DFT results

1. 1T-VSe2 [P-3m1], +2% uniaxial strain along [0001], other dimensions held: HSE06+D3(BJ) calculated band-gap energy 0.0 eV
2. monoclinic Rb2InScS4 [P2/m], in the unit cell of Rb2YScS4: r2SCAN+D3(BJ)-ATM static dielectric constant 14
3. tetragonal MgCu2SnSe4 [P-42m]: DFT-LDA calculated band-gap energy 0.0 eV
4. V3Ni2 [I4/mmm], -1% uniaxial strain along [001]: r2SCAN+rVV10 volume per atom 12 Å3/atom
5. Ge2IBr3 [P-3m1]: HSE06 hybrid DFT (remark: doubtful: it includes the strain energy of another functional's geometry) excess enthalpy over a mechanical mixture of P-3m1 GeI2 and P-3m1 GeBr2 3.269 meV atom⁻¹
6. CuAu-ordered Ga0.5Al0.5N, at 6 GPa: PET-OMat-S (machine-learned potential) direction-averaged lattice contribution to the thermal conductivity at 300 K 152.8 W/(m K), in-plane (⊥ c) lattice thermal conductivity at 300 K 169.6 W/(m K), c-axis component of the lattice thermal conductivity tensor at 300 K 119.0 W/(m K), average lattice thermal conductivity of the isotopically pure crystal at 300 K 165.4 W/(m K)
7. trigonal Sn2Pb5Si [P3m1]: PET-OMat-S (machine-learned potential) bulk elastic modulus 31 GPa
8. BaIr2Cu [R3m], -2.4% biaxial strain in the (0001) plane: HSE12s+SOC N(E) within ~0.2 eV of E_F 0.742 states/eV per atom, average v_F 3.331 10⁵ m/s, strain energy 27.94 meV atom⁻¹, mean biaxial stress (tension positive) -8.503 GPa
9. tetragonal SrRhGe3 [I4mm], at 2.5 GPa: DFT (PBEsol) volume per atom 19 Å3/atom
10. SiC2N4 [Pn-3m], at 3 GPa: r2SCAN+D4 (remark: without LO-TO splitting) highest Γ-point phonon frequency 2521 1/cm
11. tetragonal Fe2CrCSn [P4/mmm], +1.5% uniaxial strain parallel to [001]: r2SCAN meta-GGA average lateral strain -0.169 %
12. LaPt2Al2B [P4/mmm]: HSE06 hybrid DFT N(E) within ~0.2 eV of E_F 0.445 states/eV per atom
13. rhombohedral ordered Cd0.2Hg0.8Te [R3m]: HISS calculated lowest direct bandgap 0.478 eV, directionally averaged hole effective mass (harmonic mean) 0.085 mₑ [expt.: Cd0.2Hg0.8Te (alloy, F-43m): hole mass = 0.7 m_e (heavy holes, analysis of Hall coefficient and conductivity); Cd0.2Hg0.8Te (alloy, F-43m): band gap = 0.16 eV (298 K, optical absorption)]
14. tetragonal TiPt5P [P4/mmm]: r2SCAN meta-GGA lattice parameter a 3.933 Å, c 6.877 Å, density 16.46 g/cm³, mean nearest-neighbor separation 2.546 Å
15. monoclinic Na2LiAs9 [C2/m]: PET-OMat-S (machine-learned potential) volume per atom 24 Å3/atom
16. tetragonal Ag5Cu3 [P4/mmm], +1.5% uniaxial strain parallel to [110]: EAM (force field) (remark: without LO-TO splitting) highest Γ-point phonon frequency 236 1/cm
17. rhombohedral CaZn3SeTe3 [R3m], at 4 GPa: r2SCAN meta-GGA average ε_∞ 6.556, orientationally averaged refractive index in the long-wavelength limit 2.560, linear birefringence (e-ray index minus o-ray index) -0.140
18. rhombohedral AgNO3 [R-3c]: DFT (PBEsol) lowest zone-center optical phonon frequency (negative if imaginary) 19.95 1/cm
19. orthorhombic Sr2HfS4 [Pbam], +1% uniaxial strain parallel to [010]: r2SCAN meta-GGA lattice parameter a 7.311 Å, unit-cell parameter b 12.06 Å, c 3.982 Å, density 4.559 g/cm³, mean nearest-neighbor separation 2.661 Å, shortest S–neighbor distance in the first coordination shell 2.511 Å
20. tetragonal SrMgF4 [I4_1/a]: DFT (PBEsol) (remark: without LO-TO splitting) highest Γ-point phonon frequency 503 1/cm
21. tetragonal AgZn2GaTe4 [I-42m]: r2SCAN meta-GGA volume per atom 30 Å3/atom
22. Na2GeTeO6 [R-3]: TPSS calculated lowest direct bandgap 1.360 eV
23. orthorhombic Ba2CdBiAs [Cmc2_1]: HSE06 hybrid DFT directionally averaged hole effective mass (harmonic mean) 0.226 mₑ, excess enthalpy over a mechanical mixture of Cmc21 Ba2CdBi2 and Cmc21 Ba2CdAs2 1.275 meV atom⁻¹
24. Zn2Hg2SSe2Te [Pmm2]: DFT (PBEsol) speed of sound (shear waves, polycrystal) 1.706 km s⁻¹, θ_D from the mean sound velocity 192.9 K
25. rhombohedral Ga3AlBN5 [R3m]: PET-MAD-S 1.6 (machine-learned potential) G_VRH 69.13 GPa, Hill-averaged Young's modulus 186.9 GPa, elastic modulus C11 279.7 GPa, elastic modulus C12 223.3 GPa, elastic modulus C13 96.81 GPa, elastic modulus C33 501.4 GPa
26. CSi2 [I-4m2]: DFT-LDA volume per atom 13 Å3/atom
27. Mo2WB6 [R-3m]: HSE06 hybrid DFT (remark: without LO-TO splitting) highest Γ-point phonon frequency 903 1/cm
28. rhombohedral CuSiPS [R3m], in the unit cell of CuSiAsS: HSE06 hybrid DFT calculated band-gap energy 1.1 eV
29. rhombohedral ZrSe2 [R-3m]: HSE06+D3(BJ) calculated lowest direct bandgap 1.651 eV [expt.: ZrSe2 (P-3m1): smallest direct gap = 1.61 eV]
30. trigonal BaSr2S3 [P-3m1]: r2SCAN meta-GGA maximum zone-centre vibrational frequency of the computational cell 258.9 1/cm
31. monoclinic ordered LaAlSe0.5S1.5 [Cm]: PET-OMat-S+D3(BJ) (machine-learned potential) speed of sound (shear waves, polycrystal) 2.950 km s⁻¹, θ_D from the mean sound velocity 346.6 K
32. orthorhombic AgTaSe3 [Cmcm], in the unit cell of AgTaS3: BLYP N(E) within ~0.2 eV of E_F 0.093 states/eV per atom